Calculated properties

Experiment gives AgInS2 (Pna21) a = 6.997, b = 8.273, c = 6.694 Å (diffraction, on the paper's own axes). Experiment gives AgInS2 (chalcopyrite, I-42d) a density of 5 g/cm³ (low-temperature form). When orthorhombic AIS is calculated with r2SCAN meta-GGA, the a is 7.046 angstrom, the cell length b is 8.291 angstrom, the c is 6.742 angstrom, the calculated density is 4.837 g/cc and the mean nearest-neighbour distance is 2.493 angstrom.

We ran DFT (PBEsol) on Ce2AgAuSi2 (P3m1) and found that its a is 4.323 angstrom, its c is 7.836 angstrom, its calculated density is 8.397 g/cc, its mean nearest-neighbour distance is 2.719 angstrom, its min. Au–1NN distance is 2.496 angstrom and its longest Au bond length in the first coordination shell is 2.496 angstrom.

When WTi2Mo2C5 (R3m) (-1.2% biaxial strain in the (0001) plane) is calculated with r2SCAN meta-GGA, the a is 3.028 angstrom, the c is 38.31 angstrom, the calculated density is 8.701 g/cc, the mean nearest-neighbour distance is 2.158 angstrom, the min. W–1NN distance is 2.154 angstrom and the longest W bond length in the first coordination shell is 2.171 angstrom.

When GaAl2P3 (Cc) (+2% uniaxial strain along [100]) is calculated with HSE06 hybrid DFT, the a is 6.831 angstrom, the cell length b is 11.53 angstrom, the c is 6.707 angstrom, the calculated density is 2.904 g/cc, the mean nearest-neighbour distance is 2.368 angstrom and the min. Al–1NN distance is 2.367 angstrom.

When trigonal Ga4Al4Te3SeS4 (P3m1, trigonal) (-1.5% uniaxial strain parallel to [11-20]) is calculated with HSE06+D3, the a is 7.575 angstrom, the c is 8.364 angstrom, the calculated density is 3.941 g/cc, the mean nearest-neighbour distance is 2.428 angstrom, the min. Te–1NN distance is 2.588 angstrom and the longest Te bond length in the first coordination shell is 2.609 angstrom.

We ran r2SCAN meta-GGA on cubic ZrTiCo2 (Fm-3m, cubic) and found that its a is 6.211 angstrom, its calculated density is 7.123 g/cc and its mean nearest-neighbour distance is 2.689 angstrom.

When cubic BaCuTiH6 (F-43m, cubic) (+1% uniaxial strain parallel to [111]) is calculated with DFT (PBEsol), the a is 7.552 angstrom, the calculated density is 3.929 g/cc, the mean nearest-neighbour distance is 1.937 angstrom, the min. H–1NN distance is 1.823 angstrom, the longest H bond length in the first coordination shell is 1.956 angstrom and the strain averaged over the two transverse directions is -0.503 %.

We ran HSE06+D3 on orthorhombic ScSCl (Pmmn, orthorhombic) and found that its a is 3.681 angstrom, its cell length b is 5.089 angstrom, its c is 7.598 angstrom, its calculated density is 2.625 g/cc and its mean nearest-neighbour distance is 2.521 angstrom.

As measured, PbTiO3 (P4mm) at ambient pressure has a density of 7.9 g/cm³ (single crystal). As measured, PbTiO3 (I4/m) at ambient pressure has a = 12.385, c = 3.82 Å (293 K, diffraction). We ran r2SCAN meta-GGA on PX-phase lead titanium oxide (under 10 GPa) and found that its a is 11.78 angstrom, its c is 3.774 angstrom, its calculated density is 7.682 g/cc, its mean nearest-neighbour distance is 1.903 angstrom, its min. O–1NN distance is 1.767 angstrom and its longest O bond length in the first coordination shell is 1.940 angstrom.

As measured, CO2 (cubic, Pa-3) at ambient pressure has a density of 1.56 g/cm³ (194 K). We ran r2SCAN+rVV10 on CO2 (Cmce) (at 2 GPa) and found that its a is 5.037 angstrom, its cell length b is 4.565 angstrom, its c is 6.259 angstrom, its calculated density is 2.031 g/cc, its mean nearest-neighbour distance is 1.159 angstrom and its min. C–1NN distance is 1.159 angstrom.

When tetragonal Sc5IrIn4 (P4/mmm, tetragonal) (ε_biax = -1% in the (001) plane) is calculated with r2SCAN meta-GGA, the a is 3.180 angstrom, the c is 20.93 angstrom, the calculated density is 6.876 g/cc, the mean nearest-neighbour distance is 3.022 angstrom, the min. In–1NN distance is 3.115 angstrom and the longest In bond length in the first coordination shell is 3.208 angstrom.

We ran DFT (PBEsol) on monoclinic Cs2HgSe2 (C2/m, monoclinic) (ε_biax = +1.2% in the (001) plane) and found that its a is 16.09 angstrom, its cell length b is 5.680 angstrom, its c is 4.678 angstrom, its calculated density is 4.854 g/cc, its mean nearest-neighbour distance is 2.933 angstrom and its min. Hg–1NN distance is 2.434 angstrom.

We ran HSE06 hybrid DFT on orthorhombic Ge3Sn2SeTe4 (Imm2, orthorhombic) (ε_biax = +3% in the (001) plane) and found that its a is 4.340 angstrom, its cell length b is 6.289 angstrom, its c is 21.86 angstrom, its calculated density is 5.815 g/cc, its mean nearest-neighbour distance is 2.855 angstrom and its min. Te–1NN distance is 2.810 angstrom.

Measurements on CsCoCl3 (P63/mmc) find a = 7.19, c = 6.03 Å (hexagonal, CsNiCl3 type). We ran r2SCAN meta-GGA on hexagonal cesium cobalt trichloride (P63/mmc, hexagonal) and found that its a is 7.249 angstrom, its c is 5.978 angstrom, its calculated density is 3.639 g/cc, its mean nearest-neighbour distance is 2.683 angstrom, its min. Co–1NN distance is 2.447 angstrom and its longest Co bond length in the first coordination shell is 2.447 angstrom.

When tetragonal Ru3Ni2Cu (P4mm, tetragonal) (ε_biax = -1.5% in the (001) plane) is calculated with r2SCAN meta-GGA, the a is 2.594 angstrom, the c is 10.92 angstrom, the calculated density is 10.94 g/cc, the mean nearest-neighbour distance is 2.542 angstrom, the min. Ni–1NN distance is 2.486 angstrom and the longest Ni bond length in the first coordination shell is 2.594 angstrom.

When rhombohedral Mg2PbZn2Te5 (R3m, rhombohedral) is calculated with r2SCAN meta-GGA, the a is 4.468 angstrom, the c is 58.63 angstrom, the calculated density is 5.036 g/cc and the mean nearest-neighbour distance is 2.756 angstrom.

When RuNi3Cu3Al (R3m) is calculated with r2SCAN meta-GGA, the a is 4.041 angstrom, the c is 19.70 angstrom, the calculated density is 8.843 g/cc and the mean nearest-neighbour distance is 2.430 angstrom.

We ran DFT (PBEsol) on tetragonal Sc3CoPt2 (P4/mmm, tetragonal) (under 12 GPa) and found that its a is 3.151 angstrom, its c is 9.260 angstrom, its calculated density is 10.54 g/cc, its mean nearest-neighbour distance is 2.694 angstrom, its min. Co–1NN distance is 2.652 angstrom and its longest Co bond length in the first coordination shell is 2.652 angstrom.

When tetragonal Ca2IrNi3P4 (P-4m2, tetragonal) (under 8 GPa) is calculated with r2SCAN meta-GGA, the a is 3.890 angstrom, the c is 9.223 angstrom, the calculated density is 6.811 g/cc, the mean nearest-neighbour distance is 2.388 angstrom, the min. P–1NN distance is 2.213 angstrom and the longest P bond length in the first coordination shell is 2.344 angstrom.

Experiment gives V2MoO8 (Cmm2) a = 3.62, b = 19.4, c = 4.13 Å (diffraction, on the paper's own axes). We ran r2SCAN meta-GGA on orthorhombic V2MoO8 (Cmm2, orthorhombic) (ε_biax = +1% in the (010) plane) and found that its a is 3.692 angstrom, its cell length b is 19.11 angstrom, its c is 4.113 angstrom, its calculated density is 3.730 g/cc, its mean nearest-neighbour distance is 1.732 angstrom and its min. V–1NN distance is 1.597 angstrom.

When trigonal W3Se2Te4 (P3m1, trigonal) (-0.8% uniaxial strain parallel to [1-100]) is calculated with r2SCAN+rVV10, the a is 3.438 angstrom, the c is 21.56 angstrom, the calculated density is 9.135 g/cc, the mean nearest-neighbour distance is 2.658 angstrom, the min. Se–1NN distance is 2.561 angstrom and the longest Se bond length in the first coordination shell is 2.569 angstrom.

We ran r2SCAN meta-GGA on orthorhombic MoCo5 (Cmmm, orthorhombic) (ε_biax = +3% in the (100) plane) and found that its a is 3.386 angstrom, its cell length b is 11.26 angstrom, its c is 3.639 angstrom, its calculated density is 9.349 g/cc, its mean nearest-neighbour distance is 2.463 angstrom and its min. Mo–1NN distance is 2.485 angstrom.

When Co2AgCu (P4mm) is calculated with r2SCAN meta-GGA, the a is 2.638 angstrom, the c is 7.297 angstrom, the calculated density is 9.457 g/cc and the mean nearest-neighbour distance is 2.500 angstrom.

When SnGeSSe (P21/m) is calculated with r2SCAN+rVV10, the a is 4.444 angstrom, the cell length b is 3.898 angstrom, the c is 11.21 angstrom, the calculated density is 5.170 g/cc, the mean nearest-neighbour distance is 2.522 angstrom and the lattice angle β of the conventional cell is 90.67 °.

When monoclinic Pb3Ge5Se2Te6 (Cm, monoclinic) is calculated with r2SCAN meta-GGA, the a is 7.914 angstrom, the cell length b is 4.278 angstrom, the c is 28.18 angstrom, the calculated density is 6.650 g/cc, the mean nearest-neighbour distance is 2.810 angstrom and the lattice angle β of the conventional cell is 92.93 °.

We ran DFT (PBEsol) on rhombohedral Mo2CrMn3 (R-3m, rhombohedral) and found that its a is 4.716 angstrom, its c is 11.36 angstrom, its calculated density is 9.309 g/cc and its mean nearest-neighbour distance is 2.460 angstrom.

We ran r2SCAN meta-GGA on tetragonal TiPdSi2 (P4/mmm, tetragonal) and found that its a is 3.980 angstrom, its c is 3.547 angstrom, its calculated density is 6.220 g/cc, its mean nearest-neighbour distance is 2.666 angstrom, its min. Ti–1NN distance is 2.666 angstrom and its longest Ti bond length in the first coordination shell is 2.814 angstrom.

When BaAg2IrF8 (P2/m) is calculated with r2SCAN meta-GGA, the a is 4.410 angstrom, the cell length b is 7.690 angstrom, the c is 5.487 angstrom, the calculated density is 6.279 g/cc, the mean nearest-neighbour distance is 2.156 angstrom and the lattice angle β of the conventional cell is 97.70 °.

When trigonal HfNbS3Te (P3m1, trigonal) (-1.5% uniaxial strain parallel to [1-100]) is calculated with r2SCAN+rVV10, the a is 3.534 angstrom, the c is 12.33 angstrom, the calculated density is 6.109 g/cc, the mean nearest-neighbour distance is 2.554 angstrom, the min. Hf–1NN distance is 2.482 angstrom and the longest Hf bond length in the first coordination shell is 2.484 angstrom.

Experimentally, Ti2AlC0.5N0.5 (alloy, 211 MAX phase, P63/mmc) at ambient pressure has a density of 4.2 g/cm³. We ran r2SCAN meta-GGA on trigonal Ti4Al2CN (P-31m, trigonal) (under 15 GPa) and found that its a is 5.099 angstrom, its c is 13.24 angstrom, its calculated density is 4.538 g/cc, its mean nearest-neighbour distance is 2.220 angstrom, its min. Al–1NN distance is 2.734 angstrom and its longest Al bond length in the first coordination shell is 2.945 angstrom.

We ran DFT (PBEsol) on tetragonal MnFeZrGe2 (I-4m2, tetragonal) (ε_biax = +1% in the (110) plane) and found that its a is 3.750 angstrom, its c is 10.64 angstrom, its calculated density is 7.708 g/cc, its mean nearest-neighbour distance is 2.471 angstrom, its min. Fe–1NN distance is 2.364 angstrom and its longest Fe bond length in the first coordination shell is 2.674 angstrom.

We ran r2SCAN+D3(BJ) on monoclinic SbAsTe3 (C2/m, monoclinic) and found that its a is 14.71 angstrom, its cell length b is 4.149 angstrom, its c is 10.31 angstrom, its calculated density is 6.158 g/cc, its mean nearest-neighbour distance is 2.810 angstrom and its lattice angle β of the conventional cell is 96.78 °.